{"compound": "cubic ZnSc₂Se₄", "space_group": "No. 227", "method": "HSE06", "calculated Eg [eV]": 1.01, "expt.": "band gap = 1.35 eV (powder, diffuse reflectance)"}
{"compound": "CsTaSBr4", "space_group": "C2", "method": "HSE06+D3", "E_f [eV per atom]": -1.30}
{"compound": "triclinic Mg₈Cd₁₅SnS₂₄", "space_group": "No. 1", "system": "no spin", "method": "r2SCANh", "calculated density [g/cm³]": 3.89}
{"compound": "hexagonal K₆HgSe₄", "space_group": "No. 186", "method": "r2SCAN", "r2SCAN electronic dielectric constant": 3.86}
{"compound": "orthorhombic NbRuB(311) slab", "space_group": "No. 51", "method": "r2SCAN", "surface energy σ [J/m^2]": 2.79}
{"compound": "LiGeSbTe3", "space_group": "P1", "method": "r2SCAN+rVV10", "calculated density [g/cm³]": 5.71, "ΔE vs. competing phases [meV/atom]": 24, "E_coh [eV per atom]": 3.00}
{"compound": "hexagonal Ti₆GaSi(0001) slab", "space_group": "No. 187", "method": "the study of adsorption in HSE06 (starting from r2SCAN's structures)", "remark": "on one of two sides that nearly tie", "Ead of H using HSE06 [eV]": -1.49, "Ead of S using HSE06 [eV]": -3.48, "HSE06 adsorption energy difference ΔE_H* − ΔE_S* [eV]": 2.00}
{"compound": "orthorhombic Ti₆CrCo₅", "space_group": "No. 65", "method": "r2SCAN", "mean atomic volume [Å3/atom]": 13.3}
{"compound": "triclinic Cu₂ZnSnTe₃Se", "space_group": "No. 1", "method": "r2SCAN", "mean atomic volume [Å3/atom]": 27.2}
{"compound": "hexagonal Zr₂VRe₃(101̄0) slab", "space_group": "No. 194", "method": "r2SCAN", "electron work function [eV]": 3.84}
{"compound": "Pd5Te6", "space_group": "C2/m", "system": "(10-1) surface", "method": "r2SCAN", "electron work function [eV]": 5.00}
{"compound": "trigonal ZnGeTeO₆", "space_group": "No. 149", "method": "a learned potential, on slabs that it relaxed and DFT didn't", "mean surface energy γ of the equilibrium morphology (slabs relaxed by ML force field, not by DFT) [J/m^2]": 1.237, "relative area of the predominant {hkl} family on the equilibrium crystal shape (ECS), from MLIP-optimized slabs without DFT reoptimization [%]": 30, "flatness of the equilibrium crystal shape from slabs relaxed with a machine-learning potential rather than DFT": 1.88, "equilibrium morphology elongation (slabs optimised with an ML potential, not with DFT)": 1, "Wulff particle sphericity Ψ (surface slabs relaxed by a machine-learning force field, not DFT)": 0.90}
{"compound": "hexagonal MgGa₅", "space_group": "No. 189", "method": "r2SCAN", "total magnetic moment per atom [μB/atom]": 0.00}
{"compound": "triclinic VBr₃", "space_group": "No. 2", "method": "r2SCAN+U+rVV10", "energy barrier for interlayer sliding [meV/Å^2]": 1.07, "sliding barrier ΔE_slide (larger value if there are two inequivalent gaps) [meV/Å^2]": 1.07}
{"compound": "ZnSnC8O8N12H20Cl4", "space_group": "P-1", "method": "an optimally tuned hybrid (PBE-based, with a spin-orbit correction)", "offset of the lowest direct gap above the band gap, calculated with the optimally tuned hybrid [eV]": 0.01}
{"compound": "Ba4O3", "space_group": "R-3m", "system": "neutral O vacancy, O-rich", "method": "r2SCAN+rVV10", "formation energy [eV]": 6.16}